Relaxed structures from a DFT study of GaSb (F-43m) with O on 3.12% of the Sb sites (5.5×10²⁰ cm⁻³); periodic array of neutral dopants, at the undoped r2SCAN+rVV10 lattice

They can include metastable forms, forms that only their symmetry keeps from distorting, and reference structures, such as a clean host or a free molecule. Many lattices were held, and may come from another functional.

A doped cell (32 Ga, 1 O and 31 Sb atoms), relaxed in r2SCAN on the undoped crystal's lattice:
64
Lattice="12.2093 0 0 0 12.2093 0 0 0 12.2093" pbc="T T T"
Ga 3.057 3.031 0.004
Ga 6.142 6.067 0.024
Ga 9.178 9.153 0.004
Ga 3.194 9.015 0.142
Sb 1.508 1.415 1.397
Sb 10.795 10.702 1.397
Sb 7.629 1.514 1.508
Sb 4.583 4.557 1.531
Sb 10.695 4.58 1.508
Sb 7.652 7.626 1.531
Sb 1.509 7.599 1.558
Sb 4.61 10.7 1.558
Ga 3.021 0.003 3.042
Ga 0.016 3.006 2.988
Ga 12.206 9.188 3.042
Ga 9.203 12.193 2.988
Ga 6.112 3.033 3.06
Ga 3.076 6.067 3.09
Ga 9.177 6.097 3.06
Ga 6.142 9.133 3.09
Sb 10.673 1.536 4.544
Sb 4.56 1.514 4.577
Sb 1.51 4.552 4.605
Sb 7.629 4.58 4.577
Sb 4.583 7.626 4.6
Sb 10.695 7.649 4.577
Sb 1.526 10.684 4.591
Sb 7.657 10.699 4.605
Ga 12.185 0.024 6.085
Ga 3.05 3.017 6.14
Ga 9.152 3.057 6.1
Ga 6.112 6.097 6.124
Ga 3.057 9.153 6.126
Ga 9.193 9.16 6.14
Ga 0.016 6.169 6.151
Ga 6.04 12.193 6.151
Sb 7.596 1.536 7.621
Sb 4.56 4.58 7.643
Sb 10.673 4.613 7.621
Sb 7.629 7.649 7.643
Sb 1.493 1.488 7.669
Sb 1.508 7.76 7.742
Sb 4.449 10.702 7.742
Sb 10.721 10.716 7.669
Ga 9.137 0.024 9.133
Ga 12.185 3.072 9.133
Ga 6.04 3.006 9.173
Ga 3.021 6.115 9.154
Ga 9.203 6.169 9.173
Ga 6.094 9.188 9.154
Ga 0.224 9.553 9.38
Ga 2.656 11.986 9.38
O 1.211 10.998 10.368
Sb 4.449 1.415 10.665
Sb 10.721 1.488 10.65
Sb 1.526 4.566 10.683
Sb 7.657 4.552 10.667
Sb 4.61 7.599 10.666
Sb 10.795 7.76 10.665
Sb 7.644 10.684 10.683
Ga 0.224 11.986 11.813
Ga 6.094 0.003 12.178
Ga 9.193 3.017 12.207
Ga 12.206 6.115 12.178

A doped cell (32 Ga, 1 O and 31 Sb atoms), relaxed in r2SCAN on the undoped crystal's lattice:
64
Lattice="12.2093 0 0 0 12.2093 0 0 0 12.2093" pbc="T T T"
Ga 6.094 0 0
Ga 3.053 3.042 0
Ga 0 6.115 0
Ga 9.168 9.157 0
Sb 1.526 1.442 1.442
Sb 1.526 7.715 1.442
Sb 4.494 10.683 1.442
Sb 10.767 10.683 1.442
Sb 7.633 1.52 1.52
Sb 4.572 4.581 1.52
Sb 10.689 4.576 1.52
Sb 7.629 7.637 1.52
Ga 3.053 0 3.042
Ga 0.004 3.014 3.014
Ga 3.048 6.142 3.014
Ga 0 9.157 3.042
Ga 6.067 9.161 3.014
Ga 9.195 12.205 3.014
Ga 6.105 3.052 3.052
Ga 9.157 6.105 3.052
Sb 4.572 1.52 4.581
Sb 10.689 1.52 4.576
Sb 1.526 4.578 4.578
Sb 7.631 4.578 4.578
Sb 4.572 7.637 4.576
Sb 10.689 7.637 4.581
Sb 1.526 10.683 4.578
Sb 7.631 10.683 4.578
Ga 0 0 6.115
Ga 3.048 3.014 6.142
Ga 9.157 3.052 6.105
Ga 0.004 6.142 6.142
Ga 6.105 6.105 6.105
Ga 3.053 9.157 6.115
Ga 9.195 9.161 6.142
Ga 6.067 12.205 6.142
Sb 7.629 1.52 7.637
Sb 4.572 4.576 7.637
Sb 10.689 4.581 7.637
Sb 7.633 7.637 7.637
Sb 1.526 1.442 7.715
Sb 1.526 7.715 7.715
Sb 4.494 10.683 7.715
Sb 10.767 10.683 7.715
Ga 9.168 0 9.157
Ga 0 3.042 9.157
Ga 6.067 3.014 9.161
Ga 3.053 6.115 9.157
Ga 9.195 6.142 9.161
Ga 6.094 9.157 9.157
Ga 0.265 9.422 9.422
Ga 2.787 11.944 9.422
Sb 4.494 1.442 10.683
Sb 10.767 1.442 10.683
Sb 1.526 4.578 10.683
Sb 7.631 4.578 10.683
Sb 4.494 7.715 10.683
Sb 10.767 7.715 10.683
O 1.526 10.683 10.683
Sb 7.631 10.683 10.683
Ga 2.787 9.422 11.944
Ga 0.265 11.944 11.944
Ga 9.195 3.014 12.205
Ga 6.067 6.142 12.205
